Calculated properties

Cr2Pd3Pt3 (space group Fmmm, No. 69) was studied in MACE-MPA-0 (machine-learned potential), where its mean atomic volume equals 15 Å3/atom.

Within r2SCAN+D3(BJ), a SrPtPoO6(11-20) slab (space group P312, No. 149) (t_film = 8.1 Å) is found to have an IP of 6.0 eV.

Zinc incorporated on the indium sublattice (ZnIn) in Ir5In2Sn5 (space group I4mm, No. 107) (1/6 substitution) was studied in hybrid DFT (HSE06) (remark: doubtful: the average over energy may be far from the value at the Fermi level itself, and can even change the other way), where its density of electronic states g(E) within roughly 0.4 eV on either side of the Fermi level equals 0.318 states/eV per atom.

Within MACE-MPA-0 (machine-learned potential), an YInSe3(100) slab (space group P2_1/m, No. 11) (t_film = 20.9 Å) is found to have an E_surf of 0.2 J m⁻².

Within hybrid DFT (HSE06), an erbium atom occupying a tin lattice site in 4H-SnS$_{2}$ (space group No. 186) (1/8 substitution) (remark: doubtful) is found to have a computed largest energy gap near the Fermi level of 1.012 eV and a net spin magnetic moment per cell of 4 μ_B. Measurements on undoped SnS2 (4-layer polytype, P63mc) find a band gap of 2.22 eV (optical absorption).

Within DFT (r2SCAN), Ga2AlAs3 (space group Cc, No. 9) is found to have a computed largest energy gap near the Fermi level of 1.418 eV and a computed E_gap (HOMO-LUMO) of 1.418 eV.

Sodium incorporated on the magnesium sublattice (NaMg) (site 2 of 2) in Mg3ZnO4 (space group C2/c, No. 15) (1/12 substitution) was studied in r2SCAN+D3(BJ)-ATM (remark: doubtful: the moment doesn't fit the electron count, so bands are partly filled on this k-mesh), where its net spin magnetic moment per cell equals 0.875 μ_B and its largest local magnetic moment (spin contribution) equals 0.167 μ_B.

Within DFT-PBEsol, the (110) surface of MnAgZn (space group P4/nmm) (3.9 Å film) is found to have a density of electronic states g(E) within roughly 0.2 eV on either side of the Fermi level of 0.879 states/eV per atom.

Molybdenum incorporated on the tungsten sublattice (MoW) in WTi2SiC4 (space group P3m1, No. 156) (1/4 substitution) was studied in DFT-PBEsol, where its density of electronic states g(E) within roughly 0.4 eV on either side of the Fermi level equals 0.347 states/eV per atom.

A neutral vacant oxygen site (Va_O) (next to 1 Ti and 2 V) in TiVO4 (space group Pnc2, No. 30) (24-site supercell, all Δμ = 0 relative to the elemental phases) was studied in DFT-PBEsol, where its E_form equals 4.3 eV.

Mg3Zn2Cd4Se9 (space group Cm, No. 8) was studied in DFT-PBEsol, where its conduction-band effective mass equals 0.10 m_0.

Within DFT (LDA), Sn4PtSe10 (space group P-3m1) is found to have a computed E_gap (HOMO-LUMO) of 0.000 eV.